At the r2SCAN level, Mg₂Zr₂CuAgAu₂ [#115] shows a cell volume per atom of 18.1 Å3/atom.
At the r2SCAN level, ScFeGe [#62] shows a cell volume per atom of 16.3 Å3/atom.
At the r2SCAN level, RaLu2F8 [C2/m] shows a cell volume per atom of 13.9 Å3/atom.
According to r2SCAN, Li₆Rh₂O₇ [#2] has a cell volume per atom of 9.3 Å3/atom.
According to r2SCAN+rVV10, C13H3BBr6F2N2S [P-1] has a cell volume per atom of 16.4 Å3/atom.
According to r2SCAN, Ca3Pd [Pnma] has a cell volume per atom of 31.5 Å3/atom.
At the r2SCAN+rVV10 level, BiSn₄Se₅ [#79] shows a cell volume per atom of 27.4 Å3/atom.
According to r2SCAN, ScHfN [#156] has a cell volume per atom of 15.7 Å3/atom.
At the r2SCAN level, LaPdPtGa2 [P4/nmm] shows a cell volume per atom of 19.6 Å3/atom.
At the r2SCAN+rVV10 level, La3AsN [C2/m] shows a cell volume per atom of 27.8 Å3/atom.
At the r2SCAN level, Pd₆SbAs₂ [#12] shows a cell volume per atom of 16.4 Å3/atom.
At the r2SCAN level, Ba2Rh4SnSb3 [P-4m2] shows a cell volume per atom of 23.2 Å3/atom.
At the r2SCAN level, BaSn(AsO₄)₂ [#147] shows a cell volume per atom of 14.7 Å3/atom.
According to r2SCAN+U+rVV10, ScCrCl₆ [#5] has a cell volume per atom of 23.9 Å3/atom.
According to r2SCAN, La₁₀In₃Sn₃ [#189] has a cell volume per atom of 34.9 Å3/atom.
At the r2SCAN level, RaEuF₅ [#15] shows a cell volume per atom of 16.3 Å3/atom.
According to r2SCAN, TaIrCuGa [F-43m] has a cell volume per atom of 14.6 Å3/atom.
According to r2SCAN, NbV2Al [P4/mmm] has a cell volume per atom of 15.7 Å3/atom.
According to r2SCAN, Sr₂Ir₂Zn₃ [#12] has a cell volume per atom of 21.2 Å3/atom.
According to r2SCAN+rVV10, C₁₂H₁₂BIN₂O₃ [#2] has a cell volume per atom of 10.3 Å3/atom.
At the r2SCAN+rVV10 level, C₈H₄N₂S₂ [#14] shows a cell volume per atom of 11.4 Å3/atom. In experiments on it, the volume is 11.69 Å³/atom (153 K, diffraction).
At the r2SCAN level, Y3Ge7 [Cmmm] shows a cell volume per atom of 20.7 Å3/atom.
At the r2SCAN+rVV10 level, C₁₆H₂₄Cl₄N₂Pd [#5] shows a cell volume per atom of 10.6 Å3/atom. In the lab, it shows a volume of 11.40 Å³/atom (296 K, diffraction).
According to r2SCAN, Zr₂Pd₃Au₄ [#12] has a cell volume per atom of 17.1 Å3/atom.
According to r2SCAN, CrMnPt₆ [#123] has a cell volume per atom of 14.9 Å3/atom.
At the r2SCAN+rVV10 level, C₁₂H₁₄Cl₂N₂Sn [#14] shows a cell volume per atom of 10.8 Å3/atom.
At the r2SCAN level, Y₅Ir₄Au [#123] shows a cell volume per atom of 20.6 Å3/atom.
At the r2SCAN level, Pd₂InSe₃ [#164] shows a cell volume per atom of 21.2 Å3/atom.
According to r2SCAN, Au₃InGa₇ [#167] has a cell volume per atom of 18.8 Å3/atom.
At the r2SCAN level, Zr₅InSb₂ [#140] shows a cell volume per atom of 22.3 Å3/atom.
According to r2SCAN, LaRhCu2 [Pmmn] has a cell volume per atom of 17.8 Å3/atom.
At the r2SCAN+rVV10 level, NaAgPuCl₅ [#15] shows a cell volume per atom of 27.6 Å3/atom.